First-principles data

At the DFT-PBE level, GeZnO₂ (space group P3m1, #156) (on the lattice of CdZnO2) (remark: doubtful) shows a CBM effective mass of 0.70 m_e.
At the DFT-PBE level, Ni₂Cu₃ (space group C2/m, #12) (-1.2% biaxial strain in the (001) plane) shows a maximum first-shell bond length around copper of 2.574 angstrom and an εzz (z normal to the (001) plane) of 1.319 %.
At the PBE+U level, TiSi₂O₆ (space group C222, #21) (P2 order with 67% unlike pairs) shows a V/N of 16 Å3/atom.
At the DFT (LDA) level, BaBrI (space group P3m1) shows a Voigt–Reuss–Hill shear modulus of 5.21 GPa, a polycrystalline Young's modulus (Hill) of 13.95 GPa, a C11 of 32.45 GPa, a C12 of 13.19 GPa and a C13 of 11.57 GPa.
According to DFT-HSE06, Ba2ScTaO6 (space group P4/mmm) has a calculated energy gap of 2.4 eV. Measurements on Ba2ScTaO6 (Fm-3m) find a band gap of 4.66 eV (powder, diffuse reflectance).
According to DFT (LDA), RuPdSi₂ (space group P2₁, #4) has a calculated energy gap of 0.0 eV.
According to MACE-MPA-0+D3(BJ) (machine-learned potential), KNO₂ (space group Cm, #8) has a V/N of 19 Å3/atom. In the lab, it shows a volume of 18.41 Å³/atom (diffraction).
At the LDA (VWN) level, SnNiPF (space group P4/mmm, #123) shows a calculated energy gap of 0.0 eV.
According to GW (G0W0@PBE), rhombohedral BN has a calculated energy gap of 5.7 eV. In experiments on BN (R3m), the optical gap is 5.95 eV (3-layer polytype, 8 K, micro-photoluminescence).
At the rev-vdW-DF2 level, ordered MoSnS₂.₅Se₁.₅ (space group Cm, #8) (remark: doubtful: the average over energy may be far from the value at the Fermi level itself, and can even change the other way) shows a density of states within about 0.4 eV of the Fermi energy of 0.466 states/eV per atom.
At the DFT-PBE level, gahnite (ZnAl₂O₄) (-0.8% biaxial strain in the (001) plane) shows a ρ of 4.488 g/cc, a mean nearest-neighbour distance of 1.930 angstrom, a shortest Zn–X distance (X in the first shell) of 1.969 angstrom, a maximum first-shell bond length around zinc of 1.969 angstrom and an εzz (z normal to the (001) plane) of 0.857 %. In the lab, unstrained ZnAl2O4 (spinel, Fd-3m) shows a density of 4.58 g/cm³ (specific gravity).
At the DFT-r2SCAN level, Ba2LuMn3O7 (space group Pmmm) shows a calculated band gap on the k-point mesh, which may exceed the true gap (0 if below 0.1 eV) of 0.00 eV.
At the HSE06@PBE level, a two-dimensional (2D) nanosheet of PbS shows a calculated energy gap of 2.1 eV.
According to DFT-PBE, BaSb₂O₆ (space group P-31m, #162) (remark: doubtful) has a hole conductivity effective mass (directional harmonic mean) of 2.634 m_e.
At the DFT-PBE level, ordered In₀.₂₅Sc₀.₂₅Al₀.₅N (space group P3m1, #156) shows a ρ of 4.328 g/cc, a mean nearest-neighbour distance of 1.961 angstrom, an a-axis length of 3.333 angstrom, a lattice parameter c of 10.76 angstrom and a ⟨dNN⟩ (Sc site, 4-fold coordination) of 2.071 angstrom.
According to DFT-PBE, a two-dimensional (2D) nanosheet of Al₄N₃Cl₃ (on the lattice of Ga4N3Cl3) has a hole conductivity effective mass (directional harmonic mean) of 2.295 m_e.
At the PBEsol0 level, Sr₂TiPbO₆ (space group P4/mmm, #123) shows a calculated energy gap of 2.1 eV.
According to DFT-PBE, ordered Cs₀.₅Li₀.₅PbCl₃ (space group P4/mmm, #123) (at 6 GPa) has an a-axis length of 5.244 angstrom, a lattice parameter c of 10.90 angstrom, a ρ of 4.248 g/cc, a mean nearest-neighbour distance of 2.856 angstrom, a shortest Pb–X distance (X in the first shell) of 2.654 angstrom and a maximum first-shell bond length around lead of 2.797 angstrom.
According to DFT (LDA), RbAu (space group Pm-3m, #221) has a bulk modulus B of 23 GPa.
According to HSE06@PBE, ordered Rb₀.₅K₀.₅CdF₃ (space group P4/mmm, #123) has a calculated Eg (direct) of 6.706 eV.
At the DFT-PBEsol level, rock-salt LaSb (space group Fm-3m) shows a V/N of 34 Å3/atom. Experimentally, it has a volume of 34.35 Å³/atom (diffraction).
At the GW (G0W0@PBEsol) level, ordered PbHf₀.₅Ti₀.₅O₃ (space group Pmm2, #25) shows a calculated energy gap of 3.7 eV.
At the GFN1-xTB (tight binding) level, CoNi₂Si₆ (space group I4/mmm, #139) shows a V/N of 15 Å3/atom.
At the rSCAN level, Nb2As3 (space group C2/m) (remark: doubtful: the average over energy may be far from the value at the Fermi level itself, and can even change the other way) shows a density of states within about 0.2 eV of the Fermi energy of 0.467 states/eV per atom.
At the DFT-PBEsol level, ReRu (space group R-3m, #166) shows a V/N of 14 Å3/atom.
According to PET-MAD-S 1.6 (machine-learned potential), Cd2Zn6S7Se (space group Cm) (+1.5% biaxial strain in the (010) plane, other dimensions held) has a strain energy per atom of 4.714 meV/atom and a ⟨σ∥⟩ (tension positive) of 2.277 GPa.
At the rSCAN level, YCr5Fe7 (space group Imm2) (+2% biaxial strain in the (001) plane) (remark: doubtful) shows a density of states within about 0.4 eV of the Fermi energy of 0.818 states/eV per atom, a near-EF spin polarization of -0.26 % and a maximum spin magnetic moment on a single atom of 2.611 μB.
At the DFT (LDA) level, YPdIn (space group F-43m) shows an E_f of -0.7 eV/atom.
According to optB86b-vdW, Ba₂SeI₂ (space group Ibam, #72) has a calculated Eg (direct) of 2.557 eV.
According to GW (G0W0@PBE), YBi₂O₄Cl (space group P4/mmm, #123) has a calculated Eg (direct) of 2.399 eV.
According to HSE06@PBE, tetragonal BiOI has a calculated Eg (direct) of 2.546 eV. Experiment gives it a smallest direct gap of 1.94 eV (298 K, optical absorption).
According to DFT-PBE, Hf2ZrSnSe8 (space group R3m) has a calculated energy gap of 0.0 eV.